First-principles data

DFT (PBE) predicts that monteponite (cadmium oxide) has a VRH shear modulus G of 43.40 GPa, an E_VRH of 116.9 GPa, an elastic tensor component C11 of 179.3 GPa, an elastic tensor component C12 of 100.9 GPa, an elastic tensor component C44 of 46.47 GPa and a ν_VRH of 0.347.
DFT (PBEsol) gives α-germanium telluride (R3m) ((0001) plane strained biaxially by +0.8%) (remark: doubtful) a hole eff. mass (directional harmonic avg.) of 0.133 mₑ. As measured, GeTe (R3m) has a hole mass of 0.3 m_e (2e+20 carriers per cm³, density-of-states).
DFT (r2SCAN) gives fcc palladium (external pressure of 5 GPa) an atomic volume of 15 Å^3/atom. As measured, Pd (Fm-3m) at ambient pressure has a volume of 14.71 Å³/atom (diffraction).
DFT (PBEsol) predicts that fergusonite yttrium niobate has an average nearest-neighbor distance at the 8-coordinate Y site of 2.342 Å.
DFT (PBE) predicts that antifluorite lithium sulfide (external pressure of 5 GPa) has a ν_VRH of 0.236, a longitudinal sound velocity v_l (polycrystalline) of 7.798 km/s, a transverse acoustic velocity v_T in polycrystalline form of 4.582 km/s and a Debye temperature Θ_D from the average sound velocity of 626.7 K.
DFT (PBEsol) predicts that Cu3Al2RhO6 (C2/m) has a mass density of 5.903 g/cm^3, a mean NN distance of 1.871 Å, a lattice parameter along the a axis of 5.042 Å, a unit-cell edge length b of 8.735 Å, a cell parameter along the c axis of 5.911 Å and a β angle of the conventional unit cell of 106.6 deg.
DFT (PBEsol) predicts that Sc3RhAu2 (P-3m1) has a compression modulus of 126 GPa.
DFT (r2SCAN) gives SrLa3Bi2 (Immm) a formation enthalpy of -0.8 eV per atom.